* cubic strontium titanate, -0.8% uniaxial strain along [111]: GW (G0W0@PBE) calculated E_g (direct) 3.652 eV [measured: unstrained SrTiO3 (cubic perovskite, Pm-3m): smallest direct gap 3.75 eV (Γ-Γ)]
* FeCo2Ni4Au in Pmm2: GGA-PBEsol density of states within about 0.2 eV of the Fermi energy 1.018 states/eV per atom, spin polarization near E_F -68.43 %, max. atomic spin moment m_s 2.666 μ_B
* tetragonal silver gallium sulfide, started as Cc: HSE06@PBE calculated band gap E_g 2.0 eV [measured: band gap 2.6 eV]
* 14H-silicon carbide, -1.6% biaxial strain in the (0001) plane: PBE0@PBE calculated E_g (direct) 4.582 eV [measured: unstrained SiC (cubic, F-43m): smallest direct gap 6.0 eV (300 K)]
* SnGe5 in Imm2, +0.8% biaxial strain in the (100) plane: GGA-PBEsol cell volume per atom 25 Å³/atom
* AlGa2N3 in Imm2, at 8 GPa: PET-OMat-S (machine-learned potential) polycrystalline shear modulus in the Voigt-Reuss-Hill approximation 114.6 GPa, aggregate Young's modulus Y (VRH) 290.9 GPa, Poisson's ratio (Voigt–Reuss–Hill average) 0.269, longitudinal sound speed in the polycrystalline material 8.278 km/s, polycrystalline shear wave velocity 4.656 km/s, Debye characteristic temperature from elastic data 695.4 K
* Pb2SbTaO6 in Amm2: r²SCAN (remark: doubtful: it includes the strain energy of another functional's geometry) formation enthalpy -1.9 eV per atom
* MoFeCo2P2 in P-62m, +3% uniaxial strain along [0001], other dimensions held: GGA-PBE average nearest-neighbor distance 2.246 Å, shortest P–neighbor distance in the first coordination shell 2.178 Å, maximum distance from P to its first-shell neighbors 2.619 Å
* ordered Mg0.5Hg0.5Se in R3m: MACE-MPA-0 (machine-learned potential) (remark: without LO-TO splitting) top zone-centre optical mode 262 1/cm
* In4AlSb2As3 in R3m: GGA-PBE formation enthalpy -0.2 eV per atom
* TiFe3B4 in Pm, on the lattice of MnFe3B4: GGA-PBE net spin moment 0.2 μB/atom
* PtSSe, isolated sheet, +3% biaxial strain in its plane: DFT-LDA calculated band gap E_g 1.2 eV
* ordered Sn0.5Ge0.25Si0.25 in Pmm2, -1.5% biaxial strain in the (001) plane: r2SCAN+D3(BJ) (remark: doubtful) density of states within about 0.2 eV of the Fermi energy 0.034 states/eV per atom
* ordered Ta0.25Nb0.75Co2 in P3m1, no spin: DFT-LDA density of states within about 0.4 eV of the Fermi energy 1.457 states/eV per atom
* Ca3ZnO4 in R-3m: DFT-LDA (remark: without LO-TO splitting) top zone-centre optical mode 559 1/cm
* ScInO3 in P63/mmc, at 1.5 GPa: DFT-LDA calculated band gap E_g 2.1 eV
* Ta2VN3 in Pmn21: PET-OMat-S (machine-learned potential) formation enthalpy -1.2 eV per atom
* bcc iron in Im-3m: GGA-PBE cell volume per atom 12 Å³/atom [measured: volume 11.73 Å³/atom (diffraction)]
* ordered Ge0.5Si0.5O2 in Cmmm: HSE calculated E_g (direct) 5.125 eV
* CoPt2NiAl4 in Amm2, +4.5% biaxial strain in the (001) plane: GGA-PBEsol calculated band gap E_g 0.0 eV
* LiGaO2 in P4/mmm: GGA-PBEsol formation enthalpy -1.9 eV per atom
* CdSnCl4 in C2/m: rev-vdW-DF2 cell volume per atom 27 Å³/atom
* Al4PAs3 in Amm2, -1.6% biaxial strain in the (001) plane: GFN1-xTB (tight binding) ΔE vs. the undeformed cell 3.077 meV atom⁻¹, avg. in-plane stress (+ = tension) -1.462 GPa
* CaPbTi2O5S in Amm2, at 10 GPa: HSE calculated band gap E_g 2.6 eV